DFT results

1. SrNiGe2 (Cmcm), (131) surface plane, no spin: r2SCAN meta-GGA surface formation energy 0.86 J/m2
2. orthorhombic BaSi2: r2SCAN meta-GGA compression modulus 34 GPa [expt.: bulk modulus 27.9 GPa]
3. BaZr2O5 (C2/m), temperature: 300: HSE06 hybrid DFT lattice thermal conductivity along the most conductive direction at 300 K from the Boltzmann transport equation with HSE06 2.19 W/(m K), orientation-averaged phonon thermal conductivity at 300 K excluding phonon-isotope scattering (BTE with the HSE06 hybrid functional) 1.64 W/(m K), HSE06-BTE ratio of four-phonon to total scattering for heat-conducting modes at T = 300 K 18.3 %, phonon mean-free-path at a normalised accumulated thermal conductivity of 0.5 at 300 K (Peierls–Boltzmann equation, HSE06) 1.7 nm, κL along a at 300 K (HSE06, BTE) 1.22 W/(m K), lattice thermal conductivity along the b axis at 300 K from the Boltzmann transport equation with HSE06 2.19 W/(m K)
4. HfZrRu2 (Fm-3m): r2SCAN meta-GGA formation energy from the elements -0.81 eV per atom